1. tetragonal copper(I) orthovanadate (Cu3VO4) [No. 121]: r2SCAN r2SCAN high-frequency relative permittivity 10.19
2. BaCdO2 [Pnma]: PBE ΔEf -1.8 eV atom⁻¹
3. tetragonal CaCrF4 [No. 140]: PBE magnetization M 0.0 μB per atom
4. orthorhombic ScCrFeSi2 [No. 67]: r2SCAN ΔEf -0.5 eV atom⁻¹
5. SnClF [Pnma]: r2SCAN+rVV10 ΔEf -1.8 eV atom⁻¹
6. orthorhombic strontium magnesium tetrafluoride (SrMgF4) [No. 36]: r2SCAN volume 13 Å³/atom [observed: SrMgF4 (P21): volume = 13.31 Å³/atom (298 K, diffraction)]
7. monoclinic Co2ClF5 [No. 5]: r2SCAN+U ΔEf -1.8 eV atom⁻¹
8. tetragonal Fe5N [No. 87]: r2SCAN magnetization M 2.2 μB per atom